Simulation summary

1. CuAg4Li [Amm2, No. 38]: r2SCAN+SOC (remark: doubtful: it includes the strain energy of another functional's geometry) energy of mixing from Ag5Cu and Li5Cu in the Amm2 structure -57.45 meV/atom
2. RhBaTeO6 [P312, No. 149]: MACE-MPA-0 (machine-learned potential) bulk modulus 86 GPa
3. AgPt3Y2Ge4 [P-4m2, No. 115], neutral Pt-on-Y antisite (Pt_Y), 30-atom simulation cell: r²SCAN mean outward shift of the defect site's first shell of neighbours 0.004 Å, largest shift of a host atom 0.338 Å
4. Cs2NH5 [Cm, No. 8]: HSE06+BSE binding energy of the lowest direct exciton 0.872 eV, energy of the lowest bright exciton 3.103 eV, refractive index at 589 nm with excitons 1.995
5. Ag5IrSc6 [C2/m, No. 12], neutral vacancy on the Ag sublattice (V_Ag) (site 1 of 3), 36-atom simulation cell: r²SCAN mean outward shift of the defect site's first shell of neighbours -0.021 Å, largest shift of a host atom 0.126 Å
6. AlFe5Mn2 [I4/mmm, No. 139], (100) facet, 5.8 Å thick layer: HISS density of states within about 0.2 eV of the Fermi level 0.190 states/eV per atom, spin polarisation near the Fermi level 44.53 %, largest spin moment on one atom 3.888 μB
7. Ga8P3As5 [Cm, No. 8], neutral vacancy on the As sublattice (V_As) (site 2 of 5), 32-atom supercell, referenced to the pure elements: r²SCAN formation energy 3.4 eV
8. Ti3Te4, (110) film, thickness ≈ 7 Å, S substituted for the outermost Te: PBEsol work function 4.5 eV
9. Rh4Fe [I4/mmm, No. 139], neutral vacancy on the Rh sublattice (V_Rh) (next to 12 Rh), 25-atom simulation cell: PBEsol (remark: not the ground state) density of states within about 0.4 eV of the Fermi level 1.357 states/eV per atom, spin polarisation near the Fermi level 3.88 %, largest spin moment on one atom 2.511 μB
10. SnCu2S3 [Cmc2_1, No. 36], (100) facet, 11.4 Å thick layer: MS1 ionization energy 4.9 eV; vs experiment: SnCu2S3 (Cc): ionisation energy = 5.18 eV (powder, photoemission yield spectroscopy)
11. Sc5Se8 [C2/m, No. 12], neutral vacancy on the Sc sublattice (V_Sc) (site 3 of 3), 26-atom cell, Se-rich growth conditions: PBEsol (remark: doubtful: the cell, or its vacuum, may be too small for this result) formation energy 2.4 eV
12. Zr4Hf4Sc3 [P-1, No. 2]: r2SCAN+SOC density of states within about 0.4 eV of the Fermi level 1.297 states/eV per atom
13. SnRh2Y [I4/mmm, No. 139], In-for-Sn substitution (In_Sn), sublattice concentration 1/8: PBEsol density of states within about 0.4 eV of the Fermi level 0.413 states/eV per atom
14. VRb2F5 [Immm, No. 71]: HSE06 magnetic moment 0.2 μB per atom
15. Rh7ScCa2P3 [I-4m2, No. 119], neutral vacancy on the Rh sublattice (V_Rh) (site 2 of 4), 26-atom simulation cell: r²SCAN mean outward shift of the defect site's first shell of neighbours 0.088 Å, largest shift of a host atom 0.175 Å
16. VMo3S6Se2 [Cm, No. 8], neutral vacancy on the S sublattice (v_S) (site 6 of 6), 24-atom simulation cell: r2SCAN+D3(BJ) density of states within about 0.4 eV of the Fermi level 0.249 states/eV per atom, spin polarisation near the Fermi level -0.21 %, net spin moment of the cell 1.015 μB, largest spin moment on one atom 0.706 μB
17. SnScSr [P4/nmm, No. 129], (100) facet, 7.2 Å thick layer: LDA density of states within about 0.2 eV of the Fermi level 1.518 states/eV per atom
18. TiZrHf2S8 [Pm, No. 6]: rev-vdW-DF2 volume 21 Å³ per atom
19. BaLaAgS3 [P21/m], (010) surface, 8.5 Å film: HSE06 ionization energy 5.2 eV
20. CrAsTe [Pca21]: TPSS (remark: doubtful: it includes the strain energy of another functional's geometry) formation energy -0.2 eV per atom
21. Fe5Pt2PdNi2 [P4mm], Mo substituting for Fe (next to 4 Fe and 8 Ni), 20% Mo: LDA (remark: doubtful) density of states within about 0.4 eV of the Fermi level 0.968 states/eV per atom, spin polarisation near the Fermi level -9.93 %, net spin moment of the cell 0.402 μB, largest spin moment on one atom 2.847 μB
22. PtYbSb [F-43m, No. 216]: PET-OMat-S (machine-learned potential) volume 23 Å³ per atom
23. Y2PdCu3Ga4 [C222]: r²SCAN density of states within about 0.4 eV of the Fermi level 0.462 states/eV per atom
24. SnSrNa2Cl6 [R3, No. 146], neutral vacancy on the Na sublattice (V_Na) (site 1 of 2), 30-atom supercell, referenced to the pure elements: PBEsol formation energy 3.4 eV
25. CaI2 [R-3m, No. 166], sheet, layer count 2: r2SCAN+D3(BJ) cleavage energy 0.2 J/m²
26. AuSb [Fm-3m, No. 225], (110) facet, 6.0 Å thick layer: PBEsol (remark: doubtful) work function 4.5 eV
27. CuAu3Ag3 [Imm2, No. 44]: PBEsol volume 16 Å³ per atom
28. Ru2SrSiP [I4mm, No. 107], Mn-for-Ru substitution (Mn_Ru), sublattice concentration 1/10: vdW-DF2 density of states within about 0.4 eV of the Fermi level 0.496 states/eV per atom, spin polarisation near the Fermi level -7.56 %, net spin moment of the cell 1.079 μB, largest spin moment on one atom 1.091 μB
29. Pb5Mg3S8 [Amm2, No. 38], Bi-for-Mg substitution (Bi_Mg) (site 1 of 2), sublattice concentration 1/6: PBEsol (remark: doubtful: it relaxed to a cell whose proportions differ from the given one's by over 8%) substitution energy 2.6 eV
30. Zn3BeS4 [I-42m, No. 121], (100) facet, 5.2 Å thick layer: r²SCAN surface energy 1.4 J/m²
31. CsCl-type ZnYb, Li-for-Zn substitution (Li_Zn), sublattice concentration 1/16: LDA (remark: doubtful) density of states within about 0.4 eV of the Fermi level 0.546 states/eV per atom
32. Hg4TeSO8 [P2]: HSE06@PBE calculated band gap 2.1 eV